First-principles data

When the (10-10) face of rhombohedral NiAgK$_2$Br$_6$ [R-3, no. 148] (4.2 Å thin film) is calculated with DFT (PBEsol), the electron affinity is 6.16 eV.

When the (0 1 0) face of monoclinic ZnHg$_4$CdS$_6$ [Cm, no. 8] (6.1 Å thin film) is calculated with DFT-LDA, the electron affinity is 4.67 eV.

We ran r2SCAN meta-GGA on the (010) surface of In2AlP3 [Cm] (12.2 Å film) and found that its electron affinity is 4.12 eV.

When the (1 1 0) face of tetragonal BiGaPd$_2$Ti$_2$ [I-42d, no. 122] (8.6 Å thin film) is calculated with HSE03, the electron affinity is 3.91 eV.

When the (0 1 0) face of monoclinic Ba$_2$GeO$_2$Te$_2$ [P2$_1$/m, no. 11] (12.8 Å thin film) is calculated with HSE12s, the electron affinity is 3.40 eV.

When the (100) surface of RbNaZnS2 [C2/c] (10.1 Å film) is calculated with HSE06 hybrid DFT, the electron affinity is 2.95 eV.

When a slab cut parallel to the (100) plane of FeSb$_2$O$_6$ (thickness ≈ 9 Å, S substituted for the outermost O) is calculated with HISS (remark: doubtful: this k-mesh is coarse for a metal), the electron affinity is 6.17 eV.

When the (010) surface of K5H3F2 [C2/m] (7.7 Å film) is calculated with MS1, the electron affinity is 0.63 eV.

When the (11-20) face of rhombohedral ZnHgS$_2$ [R3m, no. 160] (4.0 Å thin film) is calculated with r2SCAN meta-GGA, the electron affinity is 3.91 eV.

We ran DFT (PBEsol) on the (1 0 0) face of orthorhombic CuFrO [Cmcm, no. 63] (12.2 Å thin film) and found that its electron affinity is 1.67 eV.

We ran mBEEF on the (0 1 0) face of monoclinic AlGa$_3$BAs$_5$ [Cm, no. 8] (7.7 Å thin film) and found that its electron affinity is 4.28 eV.

We ran DFT (PBEsol) on the (001) surface of Zn2ZrF8 [C2/m] (8.5 Å film) and found that its electron affinity is 3.44 eV.

When the (1 0 0) face of orthorhombic LaBaNO [Pca2$_1$, no. 29] (11.1 Å thin film) is calculated with HSE06 hybrid DFT, the electron affinity is 1.04 eV.

When the (0 0 1) face of monoclinic ReTl$_2$Cl$_2$Br$_4$ [C2/m, no. 12] (17.7 Å thin film) is calculated with optB88-vdW (remark: not the ground state), the electron affinity is 4.99 eV.

When the (1 1 0) face of cubic HgF$_2$ (mercury difluoride) [Fm-3m, no. 225] (3.9 Å thin film) is calculated with HSE06 hybrid DFT, the electron affinity is 5.45 eV.

When a free-standing 2D crystal of monoclinic W$_2$S$_3$Se [P2$_1$/m, no. 11] (2-layer) is calculated with HSE06@PBE, the electron affinity is 3.30 eV.

We ran DFT-LDA on a free-standing 2D crystal of monoclinic SnMgAt$_4$ [C2/m, no. 12] (2-layer) and found that its electron affinity is 3.79 eV.

When a free-standing 2D crystal of orthorhombic PtOF$_2$ [Pca2$_1$, no. 29] (number of layers: 1) is calculated with GAM, the electron affinity is 8.26 eV.

We ran r2SCAN meta-GGA on the (110) surface of AlVO4 [Cmcm] (9.1 Å film) and found that its electron affinity is 6.66 eV.

When the (11-20) face of rhombohedral CdCN$_2$ (cadmium carbodiimide) [R-3m, no. 166] (12.3 Å thin film) is calculated with r2SCAN meta-GGA, the electron affinity is 2.54 eV.

When the (0 1 0) face of monoclinic In$_2$B$_2$As$_3$Sb [Cm, no. 8] (3.7 Å thin film) is calculated with optB88-vdW, the electron affinity is 4.04 eV.

We ran r2SCAN meta-GGA on the (010) surface of YAlO3 [Pmc21] (11.3 Å film) and found that its electron affinity is 2.05 eV.

We ran rVV10 on a free-standing 2D crystal of triclinic As$_2$OS$_2$ [P1, no. 1] (number of layers: 1) and found that its electron affinity is 3.99 eV.

When the (0 1 0) face of monoclinic GaInTe$_3$ [Cc, no. 9] (19.2 Å thin film) is calculated with HSE06 hybrid DFT, the electron affinity is 4.11 eV.

We ran MGGAC on the (11-20) face of rhombohedral TlAgO$_2$ [R-3m, no. 166] (5.1 Å thin film) and found that its electron affinity is 4.72 eV.

We ran HSE06 hybrid DFT on the (0 1 0) face of monoclinic Al$_3$InAs$_3$Sb [Cm, no. 8] (8.3 Å thin film) and found that its electron affinity is 3.92 eV.

We ran HSE03 on the (0 1 0) face of monoclinic ScYN$_2$ [C2/m, no. 12] (9.9 Å thin film) and found that its electron affinity is 2.10 eV.

We ran DFT (PBEsol) on the (0 1 0) face of monoclinic CdAg$_2$SiS$_3$Te [Cm, no. 8] (15.7 Å thin film) and found that its electron affinity is 4.42 eV.

When the (0 0 1) face of orthorhombic CdTlBr$_3$ [Pnma, no. 62] (7.6 Å thin film) is calculated with DFT (PBEsol), the electron affinity is 3.14 eV.

When GeS (Pnma) is measured, the electron affinity is 4.11 eV (photoemission ionisation energy minus band gap). When a free-standing 2D crystal of orthorhombic germanium(II) sulfide [Pnma, no. 62] (number of layers: 1) is calculated with rev-vdW-DF2 (remark: doubtful: it relaxed to a cell whose proportions differ from the given one's by over 8%), the electron affinity is 3.53 eV.

We ran DFT (PBEsol) on the (0 1 0) face of orthorhombic NaNiO$_2$ (sodium nickel dioxide) [Pmmn, no. 59] (9.0 Å thin film) and found that its electron affinity is 3.93 eV.

We ran r2SCAN meta-GGA on the (0 0 1) face of tetragonal caesium pertechnetate (3.5 Å thin film) and found that its electron affinity is 3.50 eV.